According to PBE, the (11$\bar{2}$0) facet of In$_5$PAs$_4$ [R3m] (4.3 Å thick) (remark: doubtful: it includes the strain energy of another functional's geometry) has a specific surface energy of 0.37 J/m^2. According to PBEsol, magnesium on the aluminum site in Ga$_2$Al$_2$SbAs$_3$ [Fmm2] (substituted fraction x = 1/8) has an a-axis lattice constant of 8.156 Å, a unit-cell parameter b of 8.235 Å, a c lattice constant of 11.64 Å, a mean dopant–neighbour distance over the 4 closest atoms of 2.602 Å and a volumetric strain based on volume per atom of 0.780 %. According to r2SCAN+SOC, the neutral niobium vacancy (5-fold site) in Nb$_4$CN$_2$ [I$\bar{4}$m2] (relative to the pure elements, supercell of 35 atoms) (remark: doubtful: it includes the strain energy of another functional's geometry) has an E$_{form}$ of 2.79 eV. As measured, Ga2PAs (alloy, F-43m) has a band gap of 2.0 eV (300 K). According to vdW-DF2, CuPt-ordered Ga$_2$PAs has a calculated widest band gap in the vicinity of the Fermi level of 0.595 eV and a calculated occupied-unoccupied gap of 0.595 eV. At the r2SCAN level, the (010) facet of AgCuS (silver copper sulfide) [Cmcm] (6.7 Å thick) shows an EA of 4.27 eV. At the WC level, ZnCdNi$_4$O$_8$ [F$\bar{4}$3m] shows an electronic density of states near the Fermi level (within about 0.4 eV) of 0.510 states/eV per atom, a spin polarisation in the vicinity of the Fermi level of 79.00 % and a largest atomic spin magnetic moment of 0.747 Bohr magnetons. At the PBE+D3(BJ) level, Ga3Al3AsP5 [Cm] (remark: doubtful: it includes the strain energy of another functional's geometry) shows an enthalpy of formation of -0.46 eV/atom. According to revPBE+D3(BJ), the (0001) facet of beta-germanium nitride [P6$_3$/m] (7.7 Å thick) (remark: doubtful: it includes the strain energy of another functional's geometry) has a specific surface energy of 2.28 J/m^2. According to LDA, the (100) facet of GaAl$_2$As$_3$ [I$\bar{4}$m2] (10.0 Å thick) has an EA of 4.51 eV. According to SevenNet-0 (machine-learned potential), SnGe$_2$O$_6$ [C2] has a B$_0$ of 29 GPa. At the PBE level, Si3C2Ge [Imm2] shows an electronic density of states near the Fermi level (within about 0.2 eV) of 0.131 states/eV per atom. At the WC level, HfZr$_2$TiS$_6$O$_2$ [C2] shows a harmonic average of the effective mass of holes over crystal directions of 0.676 mₑ. At the PBEsol level, the (11-20) surface of Zn2SSe [R3m] (7.8 Å film) shows a specific surface energy of 0.44 J/m^2. In experiments on MgO (Fm-3m), the formation enthalpy is -601.7 kJ/mol (298 K, coarse-crystalline). According to SevenNet-0+D3(BJ) (machine-learned potential), rock-salt magnesium oxide has an enthalpy of formation of -2.87 eV/atom. According to PET-OMAD-S+D3(BJ) (machine-learned potential), tin on the bismuth site (next to 2 Se and 4 Te) in Bi$_2$Sb$_4$Se$_2$Te$_7$ [P1] (substituted fraction x = 1/4) has a substitution energy E$_{sub}$ of -0.16 eV. At the PBE level, a neutral Ga-on-Al antisite in GaAl4As5 [I-4] (30-atom cell, from the pure elements) (remark: doubtful: it includes the strain energy of another functional's geometry) shows an E$_{form}$ of 0.30 eV.